Calculated properties

compound	space group	case	functional	remark	volume [Å³/atom]	experimental value
Ag7In	Fmmm	-	PET-OMAD-S (machine-learned potential)	-	17.1	-
ZrNbSi2	P-6m2	external pressure of 5 GPa	OFR2	-	17.3	-
CuBSSe	Cc	external pressure of 4 GPa	r2SCAN	-	14.9	-
V2Nb2C3	C2/m	-	r2SCAN	-	11.2	-
SrCaNb2O6	Pmn2_1	-	PBEsol	-	12.5	-
BaCdMnZn2As2O2	I4mm	-	r2SCAN	-	17.8	-
Co4Ni3Ga	I4/mmm	ε_biax = +1% in the (001) plane	PET-OMat-S (machine-learned potential)	-	11.3	-
MgSn4S5	I4/m	-	SOGGA	-	22.5	-
TiTa2Mo4	C2/m	-	EAM (force field)	-	16.4	-
Zn6STe5	P3m1	-	PBEsol	-	26.5	-
AgF2H	R-3m	ε_biax = -1% in the (0001) plane	PET-OMat-S+D3(BJ) (machine-learned potential)	-	14.3	-
YGaSnSi	P4/mmm	+1% biaxial strain in the (110) plane	MACE-MPA-0 (machine-learned potential)	-	21.6	-
LaCN2Cl	P21/m	-1.2% biaxial strain in the (001) plane	revTPSS	-	15.7	unstrained LaCN2Cl (P21/m): volume 15.92 Å³/atom (diffraction)
Ba2ZnWO6	Fm-3m	-	r2SCAN	-	13.5	volume 13.37 Å³/atom (diffraction)
C18H4Cl4N4S4	P-1	-	PET-OMat-S+D3(BJ) (machine-learned potential)	doubtful: it relaxed to a cell whose proportions differ from the given one's by over 8%	13.4	volume 13.47 Å³/atom (93 K, diffraction)
NpBi	Fm-3m	-	r2SCAN	-	33.0	-